tetragonal ZnRuSbO<sub>6</sub> [#102] / r2SCAN and HSE06 / static dielectric constant: 20.4
cubic YOF [#216] / r2SCAN / static dielectric constant: 13.4
vacancy-ordered double perovskite Cs<sub>2</sub>PtI<sub>6</sub> / r2SCAN and r2SCAN+rVV10 / static dielectric constant: 7.4
monoclinic Cu<sub>2</sub>F<sub>5</sub> [#15] / r2SCAN and HSE06 / static dielectric constant: 12.3
triclinic Gd<sub>3</sub>CuO<sub>6</sub> [#2] / r2SCAN and HSE06 / static dielectric constant: 17.5
monoclinic LaBiO<sub>2</sub>S [#11] / r2SCAN / static dielectric constant: 28.1
monoclinic FeCr<sub>2</sub>S<sub>4</sub> [#12] / r2SCAN+U and PBEsol+U / static dielectric constant: 16.1; vs measured: FeCr2S4 (Fd-3m): static permittivity 21.4 (powder, 5 K, kHz dielectric spectroscopy)
monoclinic CaLaMgTaO<sub>6</sub> [#7] / r2SCAN / static dielectric constant: 23.9
FeSb2F8 [P-1] / r2SCAN+U+rVV10 and HSE06 / static dielectric constant: 11.5
SrRh2O6 [P-31m] / PBEsol+U / static dielectric constant: 26.5
SrMg2BiSb [P3m1] / r2SCAN and r2SCAN+rVV10 / static dielectric constant: 14.5
cobaltomenite (CoSeO3·2H2O) / r2SCAN+U and HSE06 / static dielectric constant: 6.3
trigonal BaPdIrO<sub>6</sub> [#149] / r2SCAN and HSE06 / static dielectric constant: 13.9
rhombohedral Sr<sub>2</sub>Zr<sub>7</sub>O<sub>16</sub> [#148] / r2SCAN / static dielectric constant: 20.4
Bi6TiO8(PO4)2 [C2] / r2SCAN / static dielectric constant: 36.7
triclinic SrCo<sub>2</sub>(PO<sub>4</sub>)<sub>2</sub> [#2] / r2SCAN+U and HSE06 / static dielectric constant: 6.7
triclinic CeHf<sub>7</sub>O<sub>16</sub> [#2] / r2SCAN / static dielectric constant: 19.7
rhombohedral KYS<sub>2</sub> [#166] / r2SCAN and r2SCAN+rVV10 / static dielectric constant: 10.6
orthorhombic Y<sub>3</sub>FeO<sub>6</sub> [#36] / r2SCAN+U and HSE06 / static dielectric constant: 13.7
CuTeF6 [P-1] / r2SCAN and HSE06 / static dielectric constant: 13.1
Hf2N2S [P-3m1] / r2SCAN / static dielectric constant: 22.7
Tl2TiGe3O9 [P63/m] / r2SCAN / static dielectric constant: 28.4
monoclinic Bi<sub>3</sub>O<sub>4</sub>Cl [#15] / r2SCAN / static dielectric constant: 24.1
BaAlBO4 [Cm] / r2SCAN / static dielectric constant: 9.6
monoclinic CuGaTeSe [#9] / r2SCAN and r2SCAN+rVV10 / static dielectric constant: 12.8
triclinic PtSi<sub>3</sub>As<sub>2</sub> [#1] / r2SCAN / static dielectric constant: 20.7
monoclinic BaAg(CO<sub>3</sub>)<sub>2</sub> [#15] / r2SCAN and HSE06 / static dielectric constant: 12.4
orthorhombic IrGeP [#31] / r2SCAN / static dielectric constant: 29.1
Pd(SO4)2 [C2/m] / r2SCAN and r2SCAN+rVV10 / static dielectric constant: 6.8
orthorhombic AlNbO<sub>4</sub> [#60] / r2SCAN / static dielectric constant: 78.0; vs measured: AlNbO4 (C2/m): static permittivity 12 (ceramic, microwave frequency)
chalcocyanite (CuSO<sub>4</sub>) / r2SCAN and HSE06 / static dielectric constant: 7.2; vs measured: static permittivity 10.3 (298 K)
tetragonal YBi<sub>2</sub>O<sub>4</sub>Br [#123] / r2SCAN / static dielectric constant: 23.7